| compound | space group | case | theory | remark | result | expt. |
|---|---|---|---|---|---|---|
| rhombohedral GeSe | R3m | +2% biaxial strain in the (0001) plane | PET-MAD-S 1.6 (machine-learned potential) | doubtful: it relaxed to a cell whose proportions differ from the given one's by over 8%; without LO-TO splitting | top optical phonon 159 cm⁻¹ | unstrained GeSe (gamma, hexagonal layered, P63mc): highest zone-centre phonon = 269 cm⁻¹ (Raman spectroscopy) |
| TaNbN2 | P-6 | -0.8% biaxial strain in the (0001) plane | DFT-PBE | - | strain normal to the (0001) plane 0.412 % | - |
| IrInP | No. 216 | fixed IrInAs cell | DFT-r2SCAN | - | density of states within about 0.2 eV of the Fermi level 0.540 states/eV per atom; mean Fermi velocity 5.598 10⁵ m/s | - |
| VSiC2 | No. 186 | [1-100] axis strained uniaxially by -1.5% | DFT (LDA) | - | density of states within about 0.2 eV of the Fermi level 0.516 states/eV per atom | - |